{"compound": "CuPd", "space_group": "P4/nmm", "system": "2 + 2 superlattice", "measured": "CuPd (Pm-3m): volume 13.34 Å³/atom (diffraction)", "method": "DFT (PBE)", "V/N [Å3/atom]": 13.7}
{"compound": "2H-copper aluminum dioxide", "measured": "volume 9.99 Å³/atom (diffraction)", "method": "DFT (PBEsol)", "V/N [Å3/atom]": 9.9}
{"compound": "Hg2TeSe", "space_group": "P3m1", "system": "superlattice period 4 + 4", "method": "DFT (r2SCAN)", "V/N [Å3/atom]": 32.6}
{"compound": "Sc2AlGaN4", "space_group": "P2/m", "system": "superlattice period 2 + 2", "method": "DFT (PBEsol)", "V/N [Å3/atom]": 10.1}
{"compound": "fluorite-type cobalt disilicide", "space_group": "Fm-3m", "measured": "volume 12.87 Å³/atom (diffraction)", "method": "PET-MAD-S 1.6 (machine-learned potential)", "V/N [Å3/atom]": 12.5}
{"compound": "ZrSnS3Te", "space_group": "P21", "system": "4 + 4 superlattice", "method": "DFT (PBEsol)", "V/N [Å3/atom]": 30.5}
{"compound": "AlGaPAs", "space_group": "P-4m2", "system": "superlattice period 4 + 4", "method": "DFT (PBEsol)", "V/N [Å3/atom]": 21.5}
{"compound": "Ta2Nb2Si3Ge", "space_group": "Pm", "method": "MACE-MPA-0 (machine-learned potential)", "remark": "doubtful: it relaxed to a cell whose proportions differ from the given one's by over 8%", "V/N [Å3/atom]": 16.2}
{"compound": "PdCoSi2", "space_group": "Pmmn", "method": "SevenNet-l3i5 (machine-learned potential)", "V/N [Å3/atom]": 12.6}
{"compound": "MoWSSe3", "space_group": "P3m1", "system": "2 + 2 superlattice", "method": "DFT-LDA", "V/N [Å3/atom]": 18.9}
{"compound": "Ag2InGaSe4", "space_group": "I-4", "system": "superlattice period 1 + 1", "method": "r²SCAN+D3(BJ)", "V/N [Å3/atom]": 26.0}
{"compound": "SnGe3Se2S2", "space_group": "Pm", "system": "superlattice period 1 + 1", "method": "PET-OMat-S (machine-learned potential)", "V/N [Å3/atom]": 24.1}
{"compound": "ZrNbCN", "space_group": "P4/mmm", "system": "superlattice period 1 + 1", "method": "DFT (PBE)", "V/N [Å3/atom]": 11.8}
{"compound": "Mn2AsP", "space_group": "Pmc21", "system": "1 + 1 superlattice", "method": "PET-OMat-S (machine-learned potential)", "V/N [Å3/atom]": 13.1}
{"compound": "FeRuCo2Ni2", "space_group": "Pm", "system": "superlattice period 1 + 1", "method": "MACE-MPA-0 (machine-learned potential)", "V/N [Å3/atom]": 11.7}
{"compound": "Nb2Mo4IrPt", "space_group": "Pm", "method": "PET-OMat-S (machine-learned potential)", "V/N [Å3/atom]": 16.2}